Simulation summary

r2SCAN+U gives YCoMnO₅ (P1̄) (remark: the magnetic order is undecided) a maximum atomic magnetic moment μ_max of 2.59 μ_B, a μ_0M_s of 0.39 T and an energy by which FM order is favored over the best competing order of 0.0 meV per magnetic atom.

r2SCAN+U gives AgV₂O₅ (C2/m) (remark: the magnetic order is undecided) a maximum atomic magnetic moment μ_max of 0.65 μ_B, a μ_0M_s of 0.12 T and an energy by which FM order is favored over the best competing order of 0.0 meV per magnetic atom.

r²SCAN predicts that NiCr₂S₄ (C2/m) has a maximum atomic magnetic moment μ_max of 2.62 μ_B and a μ_0M_s of 0.00 T. In the lab, it shows an ordered moment of 1.57 μB (for Cr, 1.8 K, powder neutron diffraction).

r²SCAN gives YFe3Ir2 (P6/mmm) a maximum atomic magnetic moment μ_max of 3.15 μ_B, a μ_0M_s of 0.00 T, an abs(P(EF)) of 0.00 % and an energy by which FM order is favored over the best competing order of -23 meV per magnetic atom.

r²SCAN predicts that Mg₃FeInN₄ (P6₃mc) has a maximum atomic magnetic moment μ_max of 3.44 μ_B, a μ_0M_s of 0.00 T and an energy by which FM order is favored over the best competing order of -356 meV per magnetic atom.

r²SCAN predicts that FeGa₂Ge (P4₂/mnm) has a maximum atomic magnetic moment μ_max of 1.11 μ_B, a μ_0M_s of 0.18 T, an abs(P(EF)) of 91 % and an energy by which FM order is favored over the best competing order of 19 meV per magnetic atom.

r²SCAN predicts that HfMoMn4Al2 (P4/mmm) has a maximum atomic magnetic moment μ_max of 3.32 μ_B, a μ_0M_s of 1.07 T, an abs(P(EF)) of 12 % and an energy by which FM order is favored over the best competing order of 11 meV per magnetic atom.

r²SCAN gives BaSr₅As₃ (P1̄) (remark: the magnetic order is undecided) a maximum atomic magnetic moment μ_max of 0.08 μ_B, a μ_0M_s of 0.02 T and an abs(P(EF)) of 19 %.

r2SCAN+U gives CuAuCrO5 (Cmmm) (remark: the magnetic order is undecided) a maximum atomic magnetic moment μ_max of 2.05 μ_B, a μ_0M_s of 0.29 T, an abs(P(EF)) of 54 % and an energy by which FM order is favored over the best competing order of 7 meV per magnetic atom.

r²SCAN predicts that BaLa5Ga3 (P1) (remark: the magnetic order is undecided) has a maximum atomic magnetic moment μ_max of 0.25 μ_B, a μ_0M_s of 0.02 T and an abs(P(EF)) of 10 %.

r2SCAN+U gives Cr(BF₄)F₂ (P2₁/m) (remark: the magnetic order is undecided) a maximum atomic magnetic moment μ_max of 2.42 μ_B, a μ_0M_s of 0.32 T and an energy by which FM order is favored over the best competing order of 0.0 meV per magnetic atom.

r²SCAN predicts that CsMnIrH6 (P3m1) (remark: the magnetic order is undecided) has a maximum atomic magnetic moment μ_max of 3.95 μ_B, a μ_0M_s of 0.32 T and an energy by which FM order is favored over the best competing order of 0.0 meV per magnetic atom.

r²SCAN gives GdGaO₂ (P2₁/m) (remark: the magnetic order is undecided) a maximum atomic magnetic moment μ_max of 6.82 μ_B, a μ_0M_s of 0.00 T, an abs(P(EF)) of 0.00 % and an energy by which FM order is favored over the best competing order of -3 meV per magnetic atom.

r²SCAN predicts that YFeC (Imma) has a maximum atomic magnetic moment μ_max of 1.98 μ_B, a μ_0M_s of 0.00 T, an abs(P(EF)) of 0.00 % and an energy by which FM order is favored over the best competing order of -107.7 meV per magnetic atom.

r2SCAN+U gives MnGeO₂(BO₃) (P2₁/c) a maximum atomic magnetic moment μ_max of 3.41 μ_B, a μ_0M_s of 0.64 T and an energy by which FM order is favored over the best competing order of 1 meV per magnetic atom.

r2SCAN+rVV10 gives Zn₃CoTe₅ (P6₃/mmc) (remark: the magnetic order is undecided) a maximum atomic magnetic moment μ_max of 1.32 μ_B, a μ_0M_s of 0.07 T, an abs(P(EF)) of 4 % and an energy by which FM order is favored over the best competing order of 0.0 meV per magnetic atom.